## S₄SiSn (P4̄m2)
r2SCAN+rVV10 results
hole mass (harmonic mean over directions): 1.053 m_e
shear modulus (Hill average): 17.90 GPa
Young's modulus (Hill average): 45.37 GPa
elastic constant C11: 142.9 GPa
elastic constant C12: -2.35 GPa

## hcp Ag (P63/mmc), -1% uniaxial strain along [0001]
EAM (force field) results
lowest optical phonon at the zone centre (negative if imaginary): 67.51 cm⁻¹

## Se₄Te₂Ti₃ (P3̄m1)
PBE results
remark: doubtful
density of states within about 0.2 eV of the Fermi level: 0.377 states/eV per atom

## ScAlTa₂O₈ (scandium aluminum tantalum oxide) (P2)
r2SCAN results
mean distance from the Al site to its 6 nearest neighbours: 1.944 Å

## Ta₃WVC₅ (tantalum tungsten vanadium carbide) (R3m)
PET-OMat-S (machine-learned potential) results
lowest optical phonon at the zone centre (negative if imaginary): 64.48 cm⁻¹

## BN (boron nitride) (Fmm2), at p = 2 GPa
rev-vdW-DF2 results
calculated smallest direct gap: 4.501 eV
observed: BN (hexagonal (layered), P63/mmc): smallest direct gap 6.42 eV (film, 300 K, photocurrent excitation spectroscopy)

## Mg₃CdO₄ (magnesium cadmium oxide) (Cm), at p = 6 GPa
PBEsol results
longest distance from Cd to its first shell of neighbours: 2.245 Å
change in volume: -4.265 %

## HgMgSeTe (R3m)
PBE results
density: 5.535 g/cm³
mean distance to the nearest neighbour: 2.680 Å
lattice constant a: 4.528 Å
lattice constant c: 21.86 Å
mean distance from the Mg site to its 4 nearest neighbours: 2.739 Å

## Ba₂BiTaO₆ (barium bismuth tantalum oxide) (P4/mmm)
PBE results
density of states within about 0.2 eV of the Fermi level: 0.092 states/eV per atom

## MgAgAs-type GePtTi, +0.8% (001) biaxial strain
PBEsol results
calculated smallest direct gap: 1.763 eV

## HfReS2Se2 (P-6m2)
PBE+D3(BJ) results
calculated band gap: 0.00 eV

## C₆Si₅Ti (P3m1)
PBE results
elastic constant C33: 468.9 GPa
elastic constant C44: 39.79 GPa

## WVS2Se2 (P3m1)
rev-vdW-DF2 results
magnetic moment: 0.13 μB/atom

## SbScTe₃ (P3m1)
r2SCAN+SOC results
calculated smallest direct gap: 1.036 eV

## Pb₇S₄Se₃ (R3̄m), [0001] axis strained uniaxially by +1.5%
PET-OMat-S (machine-learned potential) results
volume: 28.4 Å³/atom

## HfZr3O8 (Pmmm)
vdW-DF-C09 results
remark: doubtful: it includes the strain energy of another functional's geometry
formation energy: -3.70 eV/atom

## MgCdS2 (R3m), +3% biaxial strain in the (10-10) plane, other dimensions held
PBEsol results
remark: without LO-TO splitting
highest zone-center phonon: 299 cm-1

## C₃GePb₄ (Amm2), [001] axis strained uniaxially by +1%
PET-OMat-S (machine-learned potential) results
volume: 22.7 Å³/atom

## cubic potassium hexachlorotellurate (Fm3̄m)
r2SCAN results
calculated smallest direct gap: 2.957 eV

## EuPd2Ge2 (P4/nmm)
revPBE results
largest spin moment on one atom: 6.998 μB

## GeSi₉ (Cm), at p = 1.5 GPa
SevenNet-l3i5 (machine-learned potential) results
volume: 20.4 Å³/atom

## C₂HfSi (P3m1)
PBE results
formation energy: -0.12 eV/atom

## InAlCdO₄ (indium aluminum cadmium oxide) (R3m)
PBE results
volume: 12.7 Å³/atom

## zinc-blende aluminum arsenide (F4̄3m), +0.75% (001) biaxial strain
PBEsol results
static dielectric constant: 11.6
observed: unstrained AlAs (F-43m): static permittivity 10.06 (300 K)